DFT results

[AM05] Ba2 Cu1 Se6 Te1 in I4/m (remark: doubtful: it includes the strain energy of another functional's geometry): E_form = -0.82 eV/atom
[MACE-MPA-0 (machine-learned potential)] Pt4FeAl3 in P3m1: E_form = -0.56 eV/atom
[TPSS] C1 Mo1 N1 Ti1 in R3m (remark: doubtful: it includes the strain energy of another functional's geometry): E_form = -0.79 eV/atom
[PBEsol] Al3 Cu1 in Pm3̄m: E_form = -0.04 eV/atom
[PBEsol] ZnSiO3 in Ibam, started as C2/c (remark: doubtful: it includes the strain energy of another functional's geometry): E_form = -2.22 eV/atom [observed: ZnSiO3 (orthorhombic, Pbca): formation enthalpy = -1232 kJ/mol]
[revPBE] Ca1 O2 S1 Zr1 in P4/mmm (remark: doubtful: it includes the strain energy of another functional's geometry): E_form = -2.50 eV/atom
[LDA] Fe1 Nb1 Te4 in P2/m (remark: doubtful: it includes the strain energy of another functional's geometry): E_form = -0.14 eV/atom
[PBE] C2 Pb1 Si1 in P3m1 (remark: doubtful: it includes the strain energy of another functional's geometry): E_form = 0.85 eV/atom
[RPBE] Cr1 N2 Ta1 in Pmm2: E_form = -0.56 eV/atom
[PBE] Mg3CdZn2O6 in P3m1 (remark: doubtful: it includes the strain energy of another functional's geometry): E_form = -1.94 eV/atom
[r²SCAN] Al1 N2 Y1 in P3m1: E_form = -1.43 eV/atom
[rev-vdW-DF2] Sn1 Te1 in Cmcm: E_form = -0.28 eV/atom [observed: Sn1 Te1 (NaCl structure (B1), Fm-3m): formation enthalpy = -61.2 kJ/mol (298 K)]
[PBE] As1 Cd1 Mg2 P1 in P3m1: E_form = -0.43 eV/atom
[PET-MAD-S 1.6 (machine-learned potential)] ordered Ta₀.₂₅Nb₀.₇₅N in Pmm2: E_form = -1.34 eV/atom
[optB88-vdW] As1 Br1 Mn2 in P3m1: E_form = -0.17 eV/atom
[PBEsol] Au1 Li1 in R3̄m: E_form = -0.37 eV/atom
[TPSS] Nb1 O4 Sb1 in Pnna (remark: doubtful: it includes the strain energy of another functional's geometry): E_form = -2.17 eV/atom
[PBE] ordered GaP₀.₂₅Sb₀.₇₅ in Pmm2: E_form = -0.19 eV/atom
[PET-OMat-S (machine-learned potential)] Cd1 Mo1 Ta2 in Fm3̄m: E_form = 0.30 eV/atom
[PBE] Nb1 O6 Pb2 Sn1 in P4/mmm: E_form = -1.63 eV/atom
[PBEsol] WC-type TaC in P6̄m2: E_form = -0.24 eV/atom [observed: TaC (Fm-3m): formation enthalpy = -34.1 kcal/mol (298.15 K)]
[PBEsol] cubic perovskite SrNbO₃: E_form = -2.95 eV/atom
[LDA] ordered Ba₀.₅Sr₀.₅RuO₃ in Imm2 (remark: doubtful: it includes the strain energy of another functional's geometry): E_form = -2.10 eV/atom
[PBE] ZrTi2NbSi8 in Pm: E_form = -0.54 eV/atom
[PBEsol] Ge1 Sc4 Te7 in P3̄m1 (remark: doubtful: it includes the strain energy of another functional's geometry): E_form = -0.98 eV/atom
[PBE+U] Eu2Nd3Ni2 in C2/c: E_form = -0.13 eV/atom
[rSCAN] willemite-II Si₃N₄ (remark: doubtful: it includes the strain energy of another functional's geometry): E_form = -1.14 eV/atom [observed: Si3N4 (P63): formation enthalpy = -828 kJ/mol (powder, 298.15 K, fluorine combustion calorimetry)]
[PBE+D3(BJ)] MoSSe in P-3m1: E_form = -0.84 eV/atom
[RPBE] Mo3 N4 Ti1 in P2/m (remark: doubtful: it includes the strain energy of another functional's geometry): E_form = -0.52 eV/atom
[PBE+D3] Al3 As2 Sb1 in P3m1 (remark: doubtful: it includes the strain energy of another functional's geometry): E_form = -0.34 eV/atom
[PBEsol+D3] Cd2 Mg1 O4 Pb1 in Amm2 (remark: doubtful: it includes the strain energy of another functional's geometry): E_form = -1.35 eV/atom
[PBEsol] Al1 Co1 Pt1 Ti1 in P4mm: E_form = -0.69 eV/atom